Computed values

## PtNi₄Al₅ in P4/m
PBEsol+DMFT results
computed bandgap energy: 0.00 eV

## Ga2AlP3 in Cm, at 1 GPa
PBEsol+D3 results
computed bandgap energy: 1.40 eV

## MgCr₅Te₈ in F-43m
MACE-MPA-0 (machine-learned potential) results
remark: without LO-TO splitting
highest optical phonon frequency at Γ: 253 1/cm

## MgBi₂O₆ in P4₂/mnm, ε_[110] = +3%, uniaxial
HSE results
computed bandgap energy: 0.98 eV
experiment: MgBi2O6 (P42/mnm): band gap 1.8 eV (approximate, n-type conducting)

## CsAlAsH in P3m1, +2.4% biaxial strain parallel to (0001)
HSE results
lattice strain perpendicular to the (0001) planes: -1.715 %

## Al₈P₇As in Fmm2
MACE-MPA-0+D3(BJ) (machine-learned potential) results
bulk modulus: 102 GPa

## PtSn in Pm-3m
AM05 results
average volume per atom: 18.6 Å^3/atom
experiment: PtSn (P63/mmc): volume 19.81 Å³/atom (diffraction)

## Ba2La2O5 in P4/mmm
MACE-MPA-0 (machine-learned potential) results
average volume per atom: 20.8 Å^3/atom